We ran r2SCAN meta-GGA on Ba₂TiNbS₆ (#166) and found that its V/N is 23.3 Å³ per atom. When NbSeI₃ (#15) is calculated with r2SCAN+rVV10, the V/N is 33.8 Å³ per atom. When V₁₂Al₃Ge (#47) is calculated with r2SCAN meta-GGA, the V/N is 13.8 Å³ per atom. We ran r2SCAN meta-GGA on SrHF (#129) and found that its V/N is 16.4 Å³ per atom. When CuMnPtO₆ (#163) is calculated with r2SCAN meta-GGA, the V/N is 10.0 Å³ per atom. When K₂LiBS₃ (#5) is calculated with r2SCAN meta-GGA, the V/N is 23.8 Å³ per atom. We ran r2SCAN meta-GGA on FeNb4C2S4 (P2/m) and found that its V/N is 15.0 Å³ per atom. When Sc2AgGa9 (P4/mmm) is calculated with r2SCAN meta-GGA, the V/N is 17.1 Å³ per atom. When NaPt₂Se₃ (#164) is calculated with r2SCAN meta-GGA, the V/N is 23.0 Å³ per atom. When KVO₃ (#11) is calculated with r2SCAN meta-GGA, the V/N is 18.7 Å³ per atom. In experiments on KVO3 (Pbcm), the volume is 15.87 Å³/atom (diffraction). We ran r2SCAN meta-GGA on MnP-type PdGe (Pnma) and found that its V/N is 16.1 Å³ per atom. In experiments on it, the volume is 15.75 Å³/atom (diffraction). When TlAgI₃ (#11) is calculated with r2SCAN+rVV10, the V/N is 35.6 Å³ per atom. When YRhPdSn (#216) is calculated with r2SCAN meta-GGA, the V/N is 18.6 Å³ per atom. We ran r2SCAN+U on Bi2FeTiO6 (C2/c) and found that its V/N is 12.7 Å³ per atom. When Cu₇Ag (#2) is calculated with r2SCAN meta-GGA, the V/N is 12.2 Å³ per atom. When Rh₂FeAl (#225) is calculated with r2SCAN meta-GGA, the V/N is 13.3 Å³ per atom.